DFT results

Compound, Symmetry, System, Method, Remark, Result, expt.
RuGe, Pm-3m, -, SevenNet-l3i5 (machine-learned potential), -, volume 14.0 A^3/atom, -
Zn2SSe, P3m1, -1.2% biaxial strain in the (0001) plane, HSE06@PBE, -, computed lowest direct band-gap energy E_dir 2.626 eV, -
Mn1 P1 S3, C2/m, +0.75% [010] uniaxial strain, rev-vdW-DF2, doubtful, direction-averaged hole mass m_h (harmonic mean) 1.065 m0, -
baddeleyite-type HfO2, -, under biaxial strain of -0.5% in the (100) plane, PBE, -, a 5.187 angstrom; unit cell dimension b 5.191 angstrom; c lattice constant 5.316 angstrom; D_calc 9.910 g/cm³; ⟨d_NN⟩ 2.091 angstrom; shortest bond length from Hf to its first coordination sphere 2.057 angstrom, "HfO2 (P21/c): a = 5.116, b = 5.172, c = 5.295 Å (on the paper's own axes); unstrained HfO2 (monoclinic, baddeleyite type, P21/c): density 10.108 g/cm³ (298 K, X-ray density)"